Q: What does SevenNet-0+D3(BJ) (machine-learned potential) give for C4H11NO2Se (space group #31) (remark: without LO-TO splitting)?
A: The highest phonon wavenumber at q = 0 (without LO–TO splitting) is 3104 cm⁻¹.

Q: What does rMS-RPBEl give for SnMo2S5Te (space group #156) (remark: doubtful: it includes the strain energy of another functional's geometry)?
A: The formation enthalpy is -0.32 eV per atom.

Q: What does DFT (LDA) give for PbSnSe2 (space group #38)?
A: The volume per atom is 26.2 Å³/atom.

Task: estimate the WC result for CsPbBr3 (space group #63) (uniaxially strained by +1% along [100]).
Answer: calculated band gap 2.69 eV

Task: estimate the DFT-r2SCAN result for TaMnPd6 (space group #187).
Answer: density of states N(E) averaged over approximately EF ± 0.2 eV 0.282 states/eV per atom, spin polarization ratio near the Fermi energy 3.51 % and maximum local spin moment 4.308 Bohr magnetons

Task: estimate the evGW0@PBEsol result for C6HI2N3O6 (space group #5) (under 1.5 GPa pressure).
Answer: calculated minimum vertical band gap 4.237 eV

Q: What does r²SCAN+rVV10+SOC give for Mg4Pt2PdIn (space group #166)?
A: The density of states N(E) averaged over approximately EF ± 0.2 eV is 0.270 states/eV per atom.

Q: What does DFT-r2SCAN give for RbCo2Se2 (space group #139) (in the CsCo2Se2 lattice)?
A: The magnetic moment is 1.00 μB per atom.

Task: estimate the SOGGA11-X result for ordered In0.4Ga0.6As0.8Sb0.2 (space group #160).
Answer: calculated minimum vertical band gap 1.538 eV

Q: What does WC give for CuAlSe2 (space group Pmn21)?
A: The density of states N(E) averaged over approximately EF ± 0.2 eV is 0.022 states/eV per atom.

Q: What does DFT (LDA) give for C4S6 (space group #14) (under 6 GPa pressure)?
A: The CBM effective mass is 0.80 m_e.

Task: estimate the DFT (LDA) result for ordered Y3Ag2Al0.5Ga0.5 (space group #12) (biaxial ε∥ = +0.8%, (010) plane).
Answer: density of states N(E) averaged over approximately EF ± 0.4 eV 0.893 states/eV per atom

Q: What does PET-OMat-S (machine-learned potential) give for Np2Te5 (space group #137) ([110] axis strained by +1.5%, remaining dimensions unchanged)?
A: The strain energy is 1.765 meV/atom and the longitudinal stress in uniaxial tension (+) or compression (−) is 1.272 GPa.

Task: estimate the RPA@r²SCAN result for CsIBr (space group C2/m) (C2/m order with 50% unlike pairs).
Answer: total energy minus that of the Cm configuration in which 100% of pairs are unlike -54.69 meV/atom

Q: What does DFT (LDA) give for AgMnS2 (space group #194)?
A: The density of states N(E) averaged over approximately EF ± 0.2 eV is 0.379 states/eV per atom, the spin polarization ratio near the Fermi energy is -63.43 % and the maximum local spin moment is 1.944 Bohr magnetons.

Q: What does r²SCAN+D3(BJ) give for C10H6Br2AgAt4N2 (space group #2) (under 1 GPa pressure)?
A: The a is 6.643 Å, the b-axis length is 8.668 Å, the c lattice constant is 8.598 Å, the ρ_calc is 4.750 g/cm3, the average nearest-neighbor distance is 1.494 Å and the mean radius of the first coordination shell around the astatine site is 2.205 Å.

Q: What does PBEsol+DMFT give for ScNi2TaO6 (space group #146)?
A: The largest persistent d-electron local moment in the paramagnet is 1.870 Bohr magnetons and the largest instantaneous d-electron local moment is 1.910 Bohr magnetons.

Q: What does DFT-r2SCAN give for AgSnBi2Te4 (space group #10) (under 4 GPa pressure)?
A: The volume per atom is 29.1 Å³/atom.

Task: estimate the DFT-r2SCAN result for GaB2NSb2 (space group #156).
Answer: density of states N(E) averaged over approximately EF ± 0.2 eV 0.073 states/eV per atom, modulus of rigidity (Hill average) 73.48 GPa, modulus of elasticity (Hill average) 178.4 GPa, elastic modulus C11 212.1 GPa, elastic modulus C12 58.34 GPa and elastic modulus C13 35.30 GPa

Task: estimate the MS-B86bl result for Mo3Sb (space group #223) (biaxial ε∥ = +1%, (001) plane).
Answer: calculated band gap 0.00 eV

Q: What does DFT-r2SCAN give for LiYbTe2 (space group #74)?
A: The volume per atom is 27.6 Å³/atom.

Task: estimate the r²SCAN+rVV10 result for stibnite Sb2S3 (space group Pnma) (+1.5% uniaxial strain along [001]).
Answer: calculated band gap 1.47 eV
In experiments on unstrained Sb2S3 (orthorhombic stibnite, Pnma), the band gap is 1.7 eV (single crystal, optical absorption).

Task: estimate the SevenNet-0 (machine-learned potential) result for Sn3Si3C4Ge2 (space group Pmm2).
Answer: lowest q = 0 optical phonon frequency ν_opt (minus sign if imaginary) 12.24 cm⁻¹

Task: estimate the DFT-PBEsol result for Mo3Ni2AgAl15 (space group #8).
Answer: density of states N(E) averaged over approximately EF ± 0.4 eV 0.501 states/eV per atom